First-principles data

Formula & Symmetry & System & Theory & Result & measured \\
\hline
Zr₃Fe & #62 & - & GGA-PBEsol & cell volume per atom 19 A^3/atom & Zr3Fe (Cmcm): volume = 20.09 Å³/atom (diffraction) \\
Ga7P7H3Cl3 & Pmn21 & (010) surface & band alignment in G0W0 (on r2SCAN's bands) & ionization energy (G0W0) 7.32 eV; G0W0 electron affinity of the most stable surface 4.37 eV & - \\